Computed values

1. HgTe (F-43m), +1% uniaxial strain along [111]: GGA-PBEsol mean atomic volume 34.6 Å³ per atom [measured: unstrained HgTe (F-43m): volume = 33.50 Å³/atom (diffraction)]
2. NbPd6Zn (P4/mmm): GGA-PBEsol lowest ω_opt(Γ) (< 0 if imaginary) 107.9 1/cm, ρab (phonon-limited, 300 K) 16.13 μΩ·cm, phonon-limited electrical resistivity ρc at 300 K 33.52 μΩ·cm, EPC constant λ 0.189, electron mean free path at 300 K 14.29 nm
3. YZn2Ga2 (I4/mmm): AM05 enthalpy of formation -0.45 eV atom⁻¹
4. Rh10SnPb (C2/m), +2% strain along the [100] axis, no transverse cell relaxation: r²SCAN calculated energy band gap 0.00 eV
5. CuPb2As3 (Cc), (010) plane strained biaxially by +1.5%: PET-MAD-S 1.6 (machine-learned potential) mean atomic volume 28.0 Å³ per atom
6. MgGa2SnN4 (I-42m): GLLB-SC me* 0.18 m0
7. Pd4Cu2InSn (Cmmm): LAK (remark: doubtful: it includes the strain energy of another functional's geometry) ΔH_mix relative to Pd2CuIn (I4/mmm) and Pd2CuSn (I4/mmm) -3.063 meV per atom
8. ScSeCl (P6_3mc): MACE-MPA-0+D3(BJ) (machine-learned potential) max. Γ phonon freq. (computed cell) 321.4 1/cm
9. LuSc2In2N5 (Imm2): GGA-PBEsol lowest ω_opt(Γ) (< 0 if imaginary) 92.33 1/cm
10. 2H-NbSe2 (P63/mmc), +4.5% shear strain between [1-100] and [0001]: r2SCAN+D3(BJ) lowest ω_opt(Γ) (< 0 if imaginary) 15.22 1/cm
11. SrCaYAgSe4 (P2/m): DFT-LDA enthalpy of formation -1.61 eV atom⁻¹
12. In4SiO8 (C2/m): HSE θD^el 359.4 K